First-principles data

crystal & space group & system & theory & remark & computed electronic band gap [eV] & measured \\
\hline
GeCO$_{2}$Cl & C2/m & - & LMBJ & - & 3.55 & - \\
NaCl-type cadmium(II) sulfide & - & (111) biaxial strain, ε$_{∥}$ = +3%, ε$_{⊥}$ = 0 & GGA-PBEsol & doubtful: the gap is so narrow that the bands may be crossed or inverted & 0.05 & unstrained CdS (phase not stated): band gap = 2.42 eV (direct, bulk) \\
AlBNAs & Pmm2 & - & HSE & - & 0.00 & - \\
ordered Ba$_{0.5}$Ca$_{0.5}$AuAs$_{0.75}$P$_{0.25}$ & Cm & at 3 GPa & GAM & - & 0.00 & - \\
SrTiO3 & P21/m & -3% uniaxial strain along [001] & GGA-PBEsol & - & 4.06 & unstrained SrTiO3 (perovskite, Pm-3m): band gap = 3.3 eV \\
BaScGaTe$_{4}$ & P$\bar{4}$2m & keeping the BaAlGaTe$_{4}$ lattice & LAK & - & 2.18 & - \\
ZrSe2I2 & C2/m & -1% biaxial strain in the (001) plane & evGW@r2SCAN & - & 2.55 & - \\
HfGe$_{4}$SiN$_{8}$ & R3m & - & HSE & - & 2.76 & - \\
Al$_{7}$As$_{5}$Sb$_{2}$ & R3m & at 3 GPa & HISS & - & 1.18 & - \\
ordered Si$_{0.5}$Ge$_{0.5}$BiSe$_{3}$ & P31m & - & DSH & - & 1.24 & - \\
Mg$_{2}$TiO$_{4}$ (dimagnesium titanate) & Pbam & - & SCAN0 & - & 5.35 & - \\
SrLaAgIn & F$\bar{4}$3m & - & HSE & - & 0.00 & - \\
Ni3Ge & P63/mmc & +2.4% uniaxial strain along [1-100] & HSE & - & 0.00 & - \\
Y$_{4}$Se$_{3}$SCl$_{4}$ & Fmm2 & +0.75% [100]/[001] shear strain & DSH & - & 4.21 & - \\
KLaTe$_{2}$ & R$\bar{3}$m & - & HSE & - & 2.26 & - \\
BaSiN$_{2}$ & I$\bar{4}$2d & ε$_{biax}$ = +0.8% in the (110) plane & BLYP & - & 2.21 & unstrained BaSiN2 (Cmce): optical gap = 4.1 eV (roughly, at an unstated temperature) \\
TaAg$_{2}$Ga$_{3}$ & P4mm & - & HSE & - & 0.00 & - \\
MgCdGe2P4 & I-4 & on the lattice of MgCdSi2P4 & HSE & - & 1.96 & - \\
ordered HgAl$_{1.5}$Ga$_{0.5}$Se$_{2}$ & Cm & - & evGW@r2SCAN & doubtful: the cells may differ in a second way, such as a distortion that only some of them made, so their differences needn't come from the stated change & 2.27 & - \\
Rb$_{2}$AuAgTe$_{2}$ & C2/m & - & optB88-vdW & - & 1.42 & - \\
Pt$_{3}$Al & Fm$\bar{3}$m & - & HSE & - & 0.00 & - \\
Zr2CuH2 & I4/mmm & on the lattice of Zr2PdH2 & HISS & doubtful: it relaxed to a cell whose proportions differ from the given one's by over 8% & 0.00 & - \\
MoAu & Cmme & - & vdW-DF3-opt1 & - & 0.00 & - \\
Ca$_{3}$PBr$_{3}$ & Pm$\bar{3}$m & - & HSE & - & 2.60 & - \\